formula	symmetry	theory	average volume per atom [Å^3/atom]	experiment
FeCsO2	Pnma, No. 62	HSE06	18.8	-
AlCoO3	R-3, No. 148	r2SCAN	8.5	-
ZnHfSi2	P4_2/mmc, No. 131	r2SCAN	15.5	-
RuTi2Si	P31m, No. 157	r2SCAN	14.7	-
cadmium(II) oxide	P6_3/mmc, No. 194	r2SCAN+rVV10	15.2	CdO (Fm-3m): volume 12.94 Å³/atom (diffraction)
ringwoodite (magnesium orthosilicate)	-	HSEsol	9.2	volume 9.36 Å³/atom (diffraction)
Be2GeON2	P-4m2, No. 115	r2SCAN	8.4	-
Ti3VN4	Pm-3m	PBEsol	9.1	-